Computed values

* ordered Hg$_{0.5}$Zn$_{0.5}$S in Pmc2$_1$, No. 26, (010) surface, 6.9 Å slab: PBEsol E$_{vac}$ − E$_{CBM}$ 4.37 eV
* TiZnCu$_2$S$_4$ in Pmn2$_1$, No. 31: r2SCAN ΔE$_f$ -0.91 eV atom⁻¹
* BaSe$_3$ in Cmcm, No. 63, As$_{\mathrm{Se}}$ (5-fold site), 1-in-24 replacement: HSE06 (remark: doubtful: it includes the strain energy of another functional's geometry) substitutional energy 1.53 eV
* stannite InMn$_2$CuSe$_4$, Ag$_{\mathrm{Mn}}$, 1-in-8 replacement: r2SCAN calculated max. energy gap near E$_F$ 0.815 eV, calculated HOMO-LUMO gap 0.000 eV
* Pb2SSe in Cm, neutral H interstitial, 36-atom cell: r2SCAN maximum host-atom displacement Δr$_{max}$ 0.299 angstrom
* AuCuSi in F-43m, (110) surface, 4.0 Å film: r2SCAN average nearest-neighbor distance 2.423 angstrom, film thickness t from the outermost nuclear positions 2.079 angstrom, shortest interatomic contact 2.416 angstrom
* MgHf2O5 in Cmcm, (001) surface, 10.4 Å film: MACE-MPA-0 (machine-learned potential) E$_{surf}$ 1.63 J/m^2
* Mn2AlB2 in P4/mbm: r2SCAN density of states N(E) averaged over approximately E$_F$ ± 0.4 eV 0.360 states/eV per atom, spin polarization around the Fermi energy 56.39 %, largest local magnetic moment (spin contribution) 0.582 μ_B [experiment: Mn2AlB2 (Cmmm): ordered moment 0.71 μB (for Mn, 1.6 K, neutron powder diffraction)]
* Zr$_2$Ge, (100)-cut slab, about 8 Å thick, with silicon in place of the outermost germanium: HSEsol work function 3.51 eV
* Ca5MgSe6 in P-62m: PBEsol mean atomic volume 29.9 Å³ per atom
* AlGa$_3$N$_2$P$_2$ in R3m, No. 160, (11-20) surface, 7.0 Å slab: LDA ionisation energy 5.48 eV
* Ga$_2$Sr$_3$O$_6$ in I4/mmm, No. 139: vdW-DF2 electron effective mass 0.33 m₀
* Pd$_6$MnSc in P4/mmm, No. 123, Cu$_{\mathrm{Mn}}$, 1-in-4 replacement: PBEsol substitutional energy 0.63 eV
* In$_2$S$_3$ in R-3c, No. 167, (10-10) surface, 3.8 Å slab: sX-LDA calculated bandgap 2.49 eV [experiment: bulk In2S3 (beta, tetragonal, I41/amd): band gap 2.0 eV (single crystal, optical absorption)]
* Al$_2$Ag$_2$Co in R3m, No. 160, (11-20) surface, 8.4 Å slab: r²SCAN+rVV10 work function 4.40 eV
* Sb2AsS2 in C2/m, Ag substituting for Sb (3-fold site), 1 in 12: rVV10 substitutional energy 1.50 eV
* ordered Hf$_{0.8}$Zr$_{0.2}$C in I4/mmm, No. 139, (110) surface, 9.2 Å slab: r2SCAN average nearest-neighbor distance 2.276 angstrom, film thickness t from the outermost nuclear positions 7.001 angstrom, shortest interatomic contact 2.226 angstrom
* Cu$_2$Rb$_3$CsAs$_2$ in Pm, No. 6: HSE06 ΔE$_f$ -0.38 eV atom⁻¹
* H$_3$CuZnO$_3$Cl in P2$_1$/m, No. 11, neutral H$_{\mathrm{i}}$, supercell of 36 atoms: MS1 net spin magnetic moment per cell 3 μ_B, largest local magnetic moment (spin contribution) 0.683 μ_B
* Zn$_{11}$Sr$_3$ in Immm, No. 71: rev-vdW-DF2 (remark: doubtful: it includes the strain energy of another functional's geometry) ΔE$_f$ -0.22 eV atom⁻¹
* PH$_4$I in P4/nmm, No. 129, freestanding sheet, 1-layer slab: rVV10 energy of cleavage 0.54 J/m^2
* α-ZrI2 in P21/m, sheet, 2 layers: r²SCAN+D3(BJ) orientationally averaged effective hole mass (harmonic average) 0.968 m₀
* GaTa$_2$C MAX phase: LDA density of states N(E) averaged over approximately E$_F$ ± 0.4 eV 0.356 states/eV per atom
* Pd$_2$Mg in Pnma, No. 62, (001) surface, 4.1 Å slab: PBEsol E$_{surf}$ 1.56 J/m^2
* KVS2O8 in R-3: r2SCAN largest local magnetic moment (spin contribution) 1.675 μ_B
* NiLaSb in P6$_3$/mmc, No. 194: PBEsol density of states N(E) averaged over approximately E$_F$ ± 0.2 eV 0.506 states/eV per atom
* CuAg$_7$ in Cmmm, No. 65: PET-OMat-S (machine-learned potential) (remark: without LO-TO splitting) top zone-centre optical mode 169 cm⁻¹
* NbHf$_4$CN$_4$ in R3m, No. 160, neutral V$_{\mathrm{N}}$ (site 2 of 4), supercell of 30 atoms: PBEsol (remark: doubtful: it relaxed to a cell whose proportions differ from the given one's by over 8%) density of states N(E) averaged over approximately E$_F$ ± 0.4 eV 0.324 states/eV per atom
* MgCN2 in Pnma, P substituting for N (site 2 of 2), 1 in 16: r2SCAN calculated max. energy gap near E$_F$ 3.244 eV, calculated HOMO-LUMO gap 3.244 eV
* Zr$_3$HfCN$_3$ in P4mm, No. 99, (110) surface, 4.6 Å slab: HISS calculated bandgap 0.00 eV
* Hg$_2$Yb, (11-20)-cut slab, roughly 10 angstroms thick: LDA (remark: 4f levels left out) calculated bandgap 0.00 eV
* Al$_3$AgTi$_2$ in R-3m, No. 166, neutral V$_{\mathrm{Al}}$, 24-atom cell, chemical potentials of the pure elements: r2SCAN (remark: doubtful) ΔE$_f$ 1.82 eV